Simulation summary

At the HSE06 level, a (11$\bar{2}$0)-oriented BeCdHgS$_{3}$ surface (space group P3m1, No. 156) (5.8-Å-thick slab) shows a calculated bandgap energy of 2.7 eV.
In experiments on bulk LaVO4 (monoclinic monazite, P21/c), the band gap is 3.5 eV (powder). At the r2SCAN+D3(BJ)-ATM level, the (001) surface of LaVO4 (space group I41/a) (14.8 Å film) shows a calculated bandgap energy of 3.4 eV.
At the HSE06 level, PbCd$_{2}$HgSe$_{4}$ (space group I$\bar{4}$2m, No. 121) shows a calculated bandgap energy of 1.7 eV.
According to r2SCAN+D3(BJ)+SOC, the (100) surface of Ba2CdB2O6 (space group C2/m) (12.7 Å film) has a calculated bandgap energy of 3.2 eV.
According to PBEsol, Fe5Pt4 (space group I4/mmm) has a calculated bandgap energy of 0.0 eV.
According to PBEsol+DMFT, Ca3Zn5Ru2O12 (space group R32) has a calculated bandgap energy of 0.7 eV.
At the HSE06 level, a (110)-oriented pyrite-type SiN$_{2}$ surface (7.9-Å-thick slab) shows a calculated bandgap energy of 1.7 eV.
According to HSE06, a slab cut parallel to the (11$\bar{2}$0) plane of LaY$_{4}$Al$_{2}$ (slab thickness of about 8 Å, indexed in the ordered cell, Al atoms nearest the surface replaced with Ga) has a calculated bandgap energy of 0.0 eV.
According to HISS, a (001)-oriented TaPt$_{2}$ surface (space group Pnma, No. 62) (17.0-Å-thick slab) has a calculated bandgap energy of 0.0 eV.
According to LDA, Ba$_{2}$C$_{2}$Br (space group C2/c, No. 15) has a calculated bandgap energy of 0.0 eV.
According to r2SCAN, a (001)-oriented LaNiAu$_{2}$ surface (space group Cmcm, No. 63) (15.0-Å-thick slab) has a calculated bandgap energy of 0.0 eV.
According to HISS, a (010)-oriented CoCrAs$_{2}$ surface (space group Pmn2$_{1}$, No. 31) (10.7-Å-thick slab) has a calculated bandgap energy of 0.0 eV.
According to PBEsol, V$_{8}$Ir (space group I4/mmm, No. 139) has a calculated bandgap energy of 0.0 eV.
According to WC, Sn$_{2}$GeSe$_{3}$ (space group P3m1, No. 156) has a calculated bandgap energy of 0.4 eV.
At the HSE06 level, a (001)-oriented AuBiO$_{2}$ surface (space group P2$_{1}$/m, No. 11) (11.8-Å-thick slab) shows a calculated bandgap energy of 2.5 eV.
According to HISS+SOC, a (11$\bar{2}$0)-oriented Pb$_{3}$SnS$_{3}$Se surface (space group R3m, No. 160) (4.2-Å-thick slab) has a calculated bandgap energy of 2.0 eV.
According to HISS, a (110)-oriented RuIr$_{8}$ surface (space group I4/mmm, No. 139) (11.5-Å-thick slab) has a calculated bandgap energy of 0.0 eV.
At the DSH level, Ba$_{3}$La$_{2}$Y$_{2}$O$_{9}$ (space group R3, No. 146) shows a calculated bandgap energy of 5.8 eV.
At the HSEsol level, YCu$_{3}$P$_{2}$ (space group C2/m, No. 12) shows a calculated bandgap energy of 0.0 eV.
According to HSE06, a (11$\bar{2}$0)-oriented SrZrPI surface (space group R3m, No. 160) (4.0-Å-thick slab) has a calculated bandgap energy of 0.3 eV.
According to WC, Sc2Te3 (space group Fddd) has a calculated bandgap energy of 0.0 eV.
At the HSE06 level, a (110)-oriented Cs$_{2}$HgF$_{6}$ surface (space group Fm$\bar{3}$m, No. 225) (9.6-Å-thick slab) shows a calculated bandgap energy of 0.0 eV.
According to WC, a (001)-oriented NaFeGe$_{2}$O$_{6}$ surface (space group C2/c, No. 15) (5.3-Å-thick slab) (remark: not the ground state) has a calculated bandgap energy of 0.5 eV.
At the HSE12 level, a 2D sheet of 1T-tantalum carbosulfide (space group P$\bar{3}$m1, No. 164) (3L) shows a calculated bandgap energy of 0.0 eV.
According to HSE12s, the (100) surface of Ti2TaNi2Al5 (space group P4/mbm) (12.9 Å film) has a calculated bandgap energy of 0.0 eV.
At the HSE12 level, MgH2OCl2 (space group Pnma) shows a calculated bandgap energy of 7.4 eV.
According to HSE06+D3(BJ), W$_{2}$Mo$_{3}$S$_{5}$Se$_{5}$ (space group Cm, No. 8) has a calculated bandgap energy of 1.4 eV.
According to HISS, a (100)-oriented MgZn$_{2}$Se$_{2}$Te surface (space group Imm2, No. 44) (6.2-Å-thick slab) has a calculated bandgap energy of 3.4 eV.
At the HISS level, a (010)-oriented CaNi$_{2}$P$_{4}$ surface (space group Fddd, No. 70) (6.9-Å-thick slab) shows a calculated bandgap energy of 0.0 eV.
At the HSE06+D3(BJ) level, a 2D sheet of TiSTe (space group P2/m, No. 10) (4L) shows a calculated bandgap energy of 0.0 eV.
According to HSE06, YErNi$_{6}$Si$_{4}$ (space group P6/mmm, No. 191) (remark: not the ground state) has a calculated bandgap energy of 0.0 eV.
According to MGGAC, Hf$_{3}$RhCo$_{2}$Al$_{3}$ (space group P$\bar{6}$2m, No. 189) has a calculated bandgap energy of 0.0 eV.